K2BaCd2Te4 in C2/m, (010) surface, 9.2 Å film by HISS -> calculated band gap 1.68 eV
AuIn8Bi2 in #12 by hybrid DFT (HSE06) -> calculated band gap 0.00 eV
Y2Sc2Ge2N in #139 by SOGGA -> calculated band gap 0.00 eV
MnCrGa in #42 by TPSS -> calculated band gap 0.00 eV
ordered Mg0.5Zn0.5Se in #31 by HSEsol -> calculated band gap 2.76 eV
Fr2Se in #225, (110) slab, 11.9 Å film by hybrid DFT (HSE06) -> calculated band gap 1.90 eV
Co2NiCu in P3m1, (11-20) surface, 4.9 Å film by hybrid DFT (HSE06) -> calculated band gap 0.00 eV
fergusonite LuNbO4 in C2/c, (110) surface, 9.3 Å film by hybrid DFT (HSE06) -> calculated band gap 5.10 eV
HfZr4Ag in #123, (110) slab, 8.8 Å film by r2SCAN+rVV10 -> calculated band gap 0.00 eV
SrAg2Zn2 in #129, (100) slab, 6.7 Å film by hybrid DFT (HSE06) -> calculated band gap 0.00 eV
Ca2CdI6 in #162 by optB86b-vdW -> calculated band gap 2.48 eV
Au3Cu2 in #12, (001) slab, 13.4 Å film by HSE03+SOC -> calculated band gap 0.00 eV
Sr2Ni3, (100)-oriented slab, about 8 Å thick, with Ba for the outermost Sr by DFT (PBEsol) -> calculated band gap 0.00 eV
PdSeO3 in C2/m by MS0 -> calculated band gap 1.19 eV; vs experiment: PdSeO3 (P21/m): optical gap 2.71 eV (nanostructure, 2 layers, UV-vis absorption)
Nb4Ru5Ni in #12, (100) slab, 13.4 Å film by DFT-LDA -> calculated band gap 0.00 eV
beta-niobium hemicarbide, (10-10) slab, 10.9 Å film by hybrid DFT (HSE06) -> calculated band gap 0.00 eV; vs experiment: bulk NbC0.5 (alloy, orthorhombic): band gap 0 eV (a metal, no gap)
WMo10 in C2/m, (100) surface, 4.8 Å film by hybrid DFT (HSE06) -> calculated band gap 0.00 eV
LaZn4 in #63 by HISS -> calculated band gap 0.00 eV
RuRhNi2Cu8 in #139 by WC -> calculated band gap 0.00 eV
Ba3MgGe2 in #72, (010) slab, 15.3 Å film by hybrid DFT (HSE06) -> calculated band gap 0.48 eV
La2Y2AlGa3 in #115 by hybrid DFT (HSE06) -> calculated band gap 0.00 eV
Ni2AuSn2 in #156, (11-20) slab, 4.3 Å film by DFT (PBEsol) -> calculated band gap 0.00 eV
ordered SrMg0.5Zn0.5 in #123, (110) slab, 13.7 Å film by hybrid DFT (HSE06) -> calculated band gap 0.00 eV
Hf2Ti3Ge4 in #14, (010) slab, 10.3 Å film by hybrid DFT (HSE06) -> calculated band gap 0.00 eV
RbTlAu2I4 in #23, (010) slab, 12.8 Å film by hybrid DFT (HSE06) -> calculated band gap 3.52 eV
HfTiSi4 in F222, (110) surface, 8.4 Å film by DFT (r2SCAN) -> calculated band gap 0.00 eV
Ir3Si2 in #164 by optB86b-vdW -> calculated band gap 0.00 eV
Mg2NbIr in #216, (110) slab, 9.0 Å film by N12 -> calculated band gap 0.00 eV
barium platinate in #186 by hybrid DFT (HSE06) -> calculated band gap 3.76 eV
Co2Cu5 in I4/mmm, (110) surface, 8.8 Å film by DFT (PBEsol) -> calculated band gap 0.00 eV
titanium disulphide in #160, two-dimensional structure, 1 layer by PBEsol+DMFT -> calculated band gap 0.96 eV; vs experiment: TiS2 (P-3m1): band gap 1.0 eV (film, 1 layer, ARPES)
Mo3SeS3Te2 in #8 by GLLB-SC -> calculated band gap 1.06 eV